DFT results

Q: What does HSE06 give for the (111) facet of Rb$_{2}$PoBr$_{6}$ in #225 (film 6.2 angstroms in thickness)?
A: The surface formation energy is 0.04 J/m^2.

Task: estimate the MS-PBEl result for the (11$\bar{2}$0) facet of Mg$_{2}$NiSi in #194 (film 10.2 angstroms in thickness).
Answer: work function Φ 3.98 eV

Task: estimate the mBEEF result for the (100) facet of InGaWO$_{6}$ in #113 (film 9.4 angstroms in thickness).
Answer: electron affinity 5.83 eV

Task: estimate the PBEsol result for the (100) facet of HgZn$_{2}$Te$_{3}$ in #119 (film 4.4 angstroms in thickness).
Answer: electron affinity 3.44 eV

Q: What does rev-vdW-DF2 give for the (100) facet of Rh$_{2}$InSn in #139 (film 8.7 angstroms in thickness)?
A: The calculated band gap is 0.00 eV.

Q: What does r2SCAN+D3(BJ) give for the (10-10) surface of ScIrSn in P-62m (19.5 Å film)?
A: The work function Φ is 4.09 eV.

Task: estimate the HSE06 result for a (001) film of YFe4Sn6 (about 9 Å thick (on the ordered crystal's own axes), with Ge for the outermost Sn).
Answer: magnetic moment per atom 0.92 μB per atom

Task: estimate the r²SCAN result for Ca2AgAuPb4 in P-4m2.
Answer: volumetric mass density 9.521 g/cm^3, mean nearest-neighbour distance 3.122 Å, mean nearest-neighbour (NN) distance of silver for a coordination number of 12 3.164 Å and mean nearest-neighbour (NN) distance of gold for a coordination number of 12 3.164 Å

Q: What does optPBE-vdW give for SrCuMnTe$_{3}$ in #11?
A: The magnetic moment per atom is 0.69 μB per atom.

Experimentally, undoped ZnSnO3 (R3c) has a band gap of 3.4 eV.
Q: What does HSE06 give for a Na dopant on a Sn site in LiNbO3-type zinc metastannate in #161 (dopant: Na, 12.5%) (remark: doubtful: the cell isn't fully relaxed)?
A: The calculated widest DOS gap near the Fermi level E$_{F}$ is 1.484 eV, the calculated ε(lowest unoccupied) − ε(highest occupied) is 1.484 eV, the net spin magnetic moment per cell is 3 μ_B and the largest atomic spin magnetic moment is 0.787 μ_B.

Task: estimate the HSE06 result for the (010) facet of Ti$_{2}$WCu$_{4}$Al in #11 (film 8.3 angstroms in thickness).
Answer: work function Φ 3.76 eV

Q: What does r²SCAN give for the neutral N vacancy (site 3 of 4) in TaMo$_{4}$CN$_{4}$ in #156 (supercell size: 40 atoms, reference: pure elements)?
A: The formation enthalpy is 1.22 eV.

Task: estimate the mBEEF result for a Cu dopant on a Ru site in Ru$_{2}$Al$_{3}$ in #139 (site fraction 1/10).
Answer: DOS within ~0.4 eV of E$_{F}$ 0.254 states/eV per atom

Task: estimate the PBEsol result for a neutral Zn vacancy (site 1 of 2) in MgZnO2 in P-421m (32-atom cell, from the pure elements) (remark: doubtful: the cell isn't fully relaxed).
Answer: formation enthalpy 5.92 eV

Q: What does PBEsol give for Pt$_{5}$NiCu$_{6}$ in #71?
A: The softest optical mode frequency at q = 0 (negative if unstable) is 77.62 1/cm.

Q: What does PBEsol give for the (100) facet of CaRhNiSi$_{2}$ in #119 (film 4.0 angstroms in thickness)?
A: The surface formation energy is 1.63 J/m^2.

Task: estimate the PET-OMat-S (machine-learned potential) result for Pt$_{3}$Cu$_{2}$In in #65.
Answer: heat of formation -0.28 eV atom⁻¹

Measurements on undoped Ca2Sb2O7 (orthorhombic, Imma) find a band gap of 4.5 eV (powder, UV-vis diffuse reflectance).
Task: estimate the HISS result for Bi substituting for Sb in Ca2Sb2O7 in Fd-3m (1 in 8) (remark: doubtful).
Answer: calculated widest DOS gap near the Fermi level E$_{F}$ 1.639 eV

Q: What does r²SCAN give for the (11$\bar{2}$0) facet of InGeTe$_{2}$ in #166 (film 8.5 angstroms in thickness)?
A: The DOS within ~0.2 eV of E$_{F}$ is 0.219 states/eV per atom.

Q: What does HSE06 give for a neutral Zn interstitial in Pd$_{3}$ZnO$_{6}$ in #65 (simulation box of 40 atoms)?
A: The calculated widest DOS gap near the Fermi level E$_{F}$ is 0.838 eV and the calculated ε(lowest unoccupied) − ε(highest occupied) is 0.000 eV.

Task: estimate the PBEsol result for PdFe$_{2}$CoNi in #99.
Answer: magnetic moment per atom 1.64 μB per atom

Q: What does MACE-MPA-0 (machine-learned potential) give for V2Ni10AsP in I4/mmm?
A: The G$_{Hill}$ is 76.00 GPa, the Young's modulus (Voigt–Reuss–Hill average) is 201.4 GPa, the highest phonon frequency at q = 0 for the cell used in the calculation is 356.1 1/cm, the energy of mixing ΔE$_{mix}$ (reference states: VNi$_{5}$As and VNi$_{5}$P, both in space group P4/mmm) is 9.611 meV per atom, the Voigt-Reuss-Hill Poisson ratio ν$_{VRH}$ is 0.325 and the longitudinal wave velocity of the polycrystalline aggregate is 6.103 km/s.

Q: What does PBEsol+SOC give for neodymium oxysulfide in #164?
A: The largest atomic spin magnetic moment is 2.776 μ_B and the largest single-atom μ$_{orb}$ (magnitude) is 2.049 μ_B.

Q: What does r²SCAN give for O substituting for N (site 4 of 4) in Zr8N7 in C2/m (1 in 14)?
A: The DOS within ~0.4 eV of E$_{F}$ is 0.357 states/eV per atom.